## ZnGeFe4O8 in F-43m
DFT (PBEsol) results
density: 5.517 g/cm3
⟨dNN⟩: 1.908 Å
cell parameter a: 8.383 Å
Ge–neighbour distance averaged over the 4 closest atoms: 1.802 Å
Zn–neighbour distance averaged over the 4 closest atoms: 1.932 Å

## Nb4Ag3Al6Si3 in Pmm2
DFT (PBEsol) results
density: 6.189 g/cm3
⟨dNN⟩: 2.633 Å
cell parameter a: 3.710 Å
lattice constant b: 7.582 Å
cell length c: 8.979 Å
Ag–neighbour distance averaged over the 12 closest atoms: 2.833 Å

## GaAlSbAs in Pm
DFT (PBE) results
density: 4.555 g/cm3
⟨dNN⟩: 2.558 Å
cell parameter a: 7.321 Å
lattice constant b: 4.231 Å
cell length c: 7.322 Å
angle between the a and c axes of the conventional cell: 109.4 deg

## Hf2TiVO8 in P-1
DFT (PBEsol) results
density: 7.227 g/cm3
⟨dNN⟩: 1.950 Å
cell parameter a: 4.708 Å
lattice constant b: 5.560 Å
cell length c: 5.580 Å
Ti–neighbour distance averaged over the 6 closest atoms: 1.971 Å

## Sn3PtS3Se3Te2 in Pm
DFT (PBEsol) results
density: 6.266 g/cm3
⟨dNN⟩: 2.598 Å
cell parameter a: 6.139 Å
lattice constant b: 3.748 Å
cell length c: 13.13 Å
angle between the a and c axes of the conventional cell: 90.67 deg

## BaSrAl4Ga4 in C2/m
DFT (PBE) results
density: 4.537 g/cm3
⟨dNN⟩: 2.802 Å
cell parameter a: 12.10 Å
lattice constant b: 4.462 Å
cell length c: 8.918 Å
angle between the a and c axes of the conventional cell: 111.6 deg

## In2Ga2P3As in Amm2
DFT (PBE) results
density: 4.593 g/cm3
⟨dNN⟩: 2.464 Å
cell parameter a: 4.091 Å
lattice constant b: 8.153 Å
cell length c: 11.64 Å
In–neighbour distance averaged over the 4 closest atoms: 2.578 Å

## Cu2Ag2SO in Cmm2
DFT (PBE) results
density: 5.660 g/cm3
⟨dNN⟩: 1.987 Å
cell parameter a: 6.293 Å
lattice constant b: 7.709 Å
cell length c: 4.728 Å
Ag–neighbour distance averaged over the 2 closest atoms: 2.251 Å

## InGaO3 in R3c
DFT (PBEsol) results
density: 6.981 g/cm3
⟨dNN⟩: 1.979 Å
cell parameter a: 5.268 Å
cell length c: 13.81 Å
Ga–neighbour distance averaged over the 6 closest atoms: 2.025 Å
In–neighbour distance averaged over the 6 closest atoms: 2.184 Å

## CsSn2Cl5 in I4/mcm
DFT (r2SCAN) results
density: 3.582 g/cm3
⟨dNN⟩: 2.748 Å
cell parameter a: 8.181 Å
cell length c: 15.17 Å
Cs–neighbour distance averaged over the 10 closest atoms: 3.642 Å
experiment: a = 8.153, c = 14.882 Å (diffraction structure refinement)

## HfZrGe2O8 in P2
DFT (PBEsol) results
density: 6.151 g/cm3
⟨dNN⟩: 1.914 Å
cell parameter a: 5.423 Å
lattice constant b: 5.447 Å
cell length c: 5.637 Å
angle between the a and c axes of the conventional cell: 118.3 deg

## Sc2InGaO6 in R3
DFT (PBE) results
density: 5.216 g/cm3
⟨dNN⟩: 2.037 Å
cell parameter a: 5.330 Å
cell length c: 14.38 Å
In–neighbour distance averaged over the 6 closest atoms: 2.223 Å
Ga–neighbour distance averaged over the 6 closest atoms: 2.053 Å

## Sc3AlIn2N6 in C2/m
DFT-LDA results
density: 6.001 g/cm3
⟨dNN⟩: 2.163 Å
cell parameter a: 13.77 Å
lattice constant b: 3.161 Å
cell length c: 6.219 Å
angle between the a and c axes of the conventional cell: 103.5 deg

## Sr2Pt3O8 in R-3m
DFT (PBE) results
density: 7.732 g/cm3
⟨dNN⟩: 2.109 Å
cell parameter a: 6.395 Å
cell length c: 16.16 Å
Sr–neighbour distance averaged over the 6 closest atoms: 2.493 Å

## Cd4TeSe2S in P-42m
DFT (r2SCAN) results
density: 5.400 g/cm3
⟨dNN⟩: 2.630 Å
cell parameter a: 6.176 Å
cell length c: 6.186 Å
Cd–neighbour distance averaged over the 4 closest atoms: 2.678 Å

## B2SbP in P-4m2
DFT (PBEsol) results
density: 4.996 g/cm3
⟨dNN⟩: 2.065 Å
P–neighbour distance averaged over the 4 closest atoms: 2.015 Å
Sb–neighbour distance averaged over the 4 closest atoms: 2.217 Å

## Se7S in Cm
PBE+D3(BJ) results
density: 5.326 g/cm3
⟨dNN⟩: 2.418 Å
cell parameter a: 8.324 Å
lattice constant b: 5.380 Å
cell length c: 8.144 Å
angle between the a and c axes of the conventional cell: 90.25 deg

## K4Ta3NbS12 in R3m
DFT (PBEsol) results
density: 4.305 g/cm3
⟨dNN⟩: 2.503 Å
cell parameter a: 13.64 Å
cell length c: 8.453 Å
Nb–neighbour distance averaged over the 3 closest atoms: 2.279 Å
Ta–neighbour distance averaged over the 3 closest atoms: 2.290 Å

## AlIn3N4 in Pm-3m
DFT (PBEsol) results
density: 7.623 g/cm3
⟨dNN⟩: 2.266 Å
cell parameter a: 4.533 Å
Al–neighbour distance averaged over the 6 closest atoms: 2.266 Å
In–neighbour distance averaged over the 6 closest atoms: 2.266 Å

## Cd2HgZn2Te5 in Cm
DFT (r2SCAN) results
density: 6.109 g/cm3
⟨dNN⟩: 2.717 Å
cell parameter a: 23.53 Å
lattice constant b: 4.502 Å
cell length c: 6.363 Å
angle between the a and c axes of the conventional cell: 105.6 deg

## Zr3RuW2Si3 in Amm2
DFT (PBE) results
density: 9.209 g/cm3
⟨dNN⟩: 2.607 Å
cell parameter a: 3.495 Å
lattice constant b: 12.20 Å
cell length c: 6.996 Å
Ru–neighbour distance averaged over the 12 closest atoms: 2.877 Å

## scandium orthoaluminate in R32
DFT (PBE) results
density: 3.853 g/cm3
⟨dNN⟩: 1.975 Å
cell parameter a: 5.108 Å
cell length c: 13.72 Å
Sc–neighbour distance averaged over the 6 closest atoms: 2.121 Å
experiment: ScAlO3 (perovskite, Pnma): density 4.28 g/cm³

## ScInAlGaN4 in Pm
DFT (PBE) results
density: 4.961 g/cm3
⟨dNN⟩: 1.976 Å
cell parameter a: 5.300 Å
lattice constant b: 3.343 Å
cell length c: 5.905 Å
angle between the a and c axes of the conventional cell: 90.36 deg

## Hf2CrN3 in Fmmm
DFT (PBE) results
density: 11.32 g/cm3
⟨dNN⟩: 2.135 Å
Cr–neighbour distance averaged over the 6 closest atoms: 2.218 Å